Simulation summary

DFT (PBE) predicts that AlB$_{2}$ (P6/mmm) has an atomic volume of 8.6 A^3/atom.
DFT (PBE) gives TaNbV (Imma) (-2.25% biaxial strain in the (001) plane, other dimensions held) an average nearest-neighbour interatomic distance of 2.706 Å, a smallest first-neighbour distance of vanadium of 2.540 Å and a maximum distance from V to its first-shell neighbors of 2.584 Å.
PET-MAD-S 1.6+D3(BJ) (machine-learned potential) gives InGa$_{2}$Sb$_{3}$ (P3m1) a shear modulus (VRH average) of 26.05 GPa, a Young's modulus (Voigt–Reuss–Hill average) of 66.16 GPa, an elastic constant C$_{11}$ of 85.42 GPa, an elastic constant C$_{12}$ of 31.31 GPa, an elastic constant C$_{13}$ of 23.84 GPa and an elastic constant C$_{33}$ of 102.5 GPa.
DFT (PBE) gives MgZnF4 (I41/amd) (at 2.5 GPa) an atomic volume of 10.4 A^3/atom.
revPBE+D3(BJ) gives PbSnPAs (R3m) (on the lattice of PbSnPSb) a lowest zone-center optical phonon frequency (negative if imaginary) of 34.50 cm^-1.
In experiments on GaP (F-43m), the volume is 20.24 Å³/atom (diffraction). GFN1-xTB (tight binding) predicts that wurtzite GaP (P6$_{3}$mc) has an atomic volume of 22.5 A^3/atom.
SevenNet-l3i5+D3(BJ) (machine-learned potential) predicts that MgCdZn4O6 (Cm) has a shear modulus (VRH average) of 33.06 GPa, a Young's modulus (Voigt–Reuss–Hill average) of 91.24 GPa, a Hill-averaged Poisson ratio of 0.380, a longitudinal wave speed c$_{L}$ in a polycrystal of 5.647 km s⁻¹, a polycrystalline shear wave velocity of 2.485 km s⁻¹ and a θ$_{D}$ from elastic constants of 357.3 K.
DFT (PBE) predicts that InGaAsBi (Pmm2) has a lattice parameter along the a axis of 4.408 Å, a unit-cell parameter b of 4.474 Å, a cell parameter along the c axis of 6.383 Å, a calculated density of 6.180 g/cc, an average nearest-neighbour interatomic distance of 2.660 Å and a smallest first-neighbour distance of arsenic of 2.586 Å.
rev-vdW-DF2 predicts that Sc2Ge2Te5 (P-3m1) (P-3m1 order with 0% unlike pairs) has a density of states within about 0.4 eV of the Fermi energy of 0.518 states/eV per atom and a ΔE relative to the P-3m1 ordered structure (29% unlike pairs) of 72.02 meV per atom.
rev-vdW-DF2 predicts that Sn$_{2}$Ta$_{2}$TiSe$_{10}$ (P3m1) has an atomic volume of 23.6 A^3/atom.
DFT-LDA gives Hf$_{2}$WNbO$_{8}$ (Cmmm) a density of states within about 0.4 eV of the Fermi energy of 0.513 states/eV per atom.
Measurements on GaAl2N3 (alloy, P63mc) find a band gap of 4.87 eV (film, optical transmittance and reflectance). GW (G0W0@PBE) gives GaAl$_{2}$N$_{3}$ (I-4m2) a calculated minimum direct band gap of 4.738 eV.
PBE0@PBE gives ordered Ge$_{0.3}$Si$_{0.7}$ (Cm) (+4.5% shear strain between [001] and [010]) a calculated minimum direct band gap of 2.057 eV.
DFT (PBE) predicts that TaSiC$_{2}$ (P3m1) (+2.25% biaxial strain in the (0001) plane, other dimensions held) has an average nearest-neighbour interatomic distance of 1.999 Å, a smallest first-neighbour distance of tantalum of 2.052 Å and a maximum distance from Ta to its first-shell neighbors of 2.195 Å.
revPBE predicts that a sheet of CuSn$_{3}$O$_{4}$ has a total magnetic moment per atom of 0.00 Bohr magnetons per atom.
MACE-MPA-0 (machine-learned potential) predicts that Co$_{2}$AuCu$_{3}$Sn$_{6}$ (P312) has a shear modulus (VRH average) of 32.10 GPa, a Young's modulus (Voigt–Reuss–Hill average) of 85.16 GPa, an elastic constant C$_{11}$ of 121.0 GPa, an elastic constant C$_{12}$ of 69.11 GPa, an elastic constant C$_{13}$ of 52.29 GPa and an elastic constant C$_{33}$ of 147.6 GPa.
PET-MAD-S 1.6 (machine-learned potential) gives tetragonal perovskite PbTiO$_{3}$ (+3.6% biaxial strain in the (100) plane) a ΔE vs. the undeformed cell of 11.39 meV per atom and an average in-plane stress (tensile positive) of 3.618 GPa.
DFT (PBE) predicts that SnGe$_{2}$O$_{6}$ (C2) (+2.4% biaxial strain in the (001) plane) has an atomic volume of 16.2 A^3/atom.
Experimentally, Ni (Fm-3m) has a volume of 10.94 Å³/atom (diffraction). DFT (PBEsol) predicts that Ni (P6/mmm) has an atomic volume of 10.6 A^3/atom.
Experimentally, NaYbS2 (R-3m) has a volume of 21.68 Å³/atom (293 K, diffraction). DFT (PBEsol) gives NaYbS$_{2}$ (R-3m) an atomic volume of 21.3 A^3/atom.
DFT (PBE) gives MnFeCoNi$_{5}$ (Pmmm) a density of states within about 0.2 eV of the Fermi energy of 0.740 states/eV per atom, a spin polarization ratio near the Fermi energy of -24.18 % and a maximum local spin moment of 2.999 μB.
GW (G0W0@PBE) gives vaterite CaCO$_{3}$ (Ama2 model) (at 5 GPa) a calculated minimum direct band gap of 8.275 eV.
GW (G0W0@PBE) predicts that SiZrO$_{4}$ (I-4m2) (-3.6% biaxial strain in the (001) plane, other dimensions held) has a calculated minimum direct band gap of 5.302 eV.
PET-OMat-S (machine-learned potential) predicts that MnCu$_{3}$ (P4/mmm) (remark: not the ground state) has an atomic volume of 12.3 A^3/atom.
DFT (PBEsol) gives FeNiN (P4/mmm) (+1.5% biaxial strain in the (001) plane) a total magnetic moment per atom of 0.77 Bohr magnetons per atom.
Experiment gives In0.5Ga0.5N (alloy, wurtzite, P63mc) a band gap of 1.75 eV (film, 295 K, optical absorption). DFT (PBE) predicts that ordered In$_{0.5}$Ga$_{0.5}$N (P-4m2) (+2% uniaxial strain along [110]) (remark: doubtful: the gap is so narrow that the bands may be crossed or inverted) has a calculated minimum direct band gap of 0.067 eV.
PET-MAD-S 1.6 (machine-learned potential) predicts that ScGaZnO$_{4}$ (R3m) has an atomic volume of 11.3 A^3/atom.
PBE0 gives ordered Ge$_{0.5}$Si$_{0.5}$O$_{2}$ (P321) a calculated minimum direct band gap of 6.696 eV.
GLLB-SC gives YAl$_{3}$O$_{6}$ (C2/m) (-2.4% biaxial strain in the (001) plane) (remark: doubtful) a directionally averaged hole effective mass (harmonic mean) of 1.400 m_e.
PBE+D2 predicts that Co$_{2}$PI (P-6m2) has an atomic volume of 15.4 A^3/atom.
DFT (PBEsol) gives RuFe6 (C2/m) a density of states within about 0.2 eV of the Fermi energy of 0.992 states/eV per atom, a spin polarization ratio near the Fermi energy of 24.55 % and a maximum local spin moment of 2.300 μB.
DFT (PBEsol) predicts that MgAl2HfO6 (P4/mmm) has a lowest zone-center optical phonon frequency (negative if imaginary) of -219.9 cm^-1.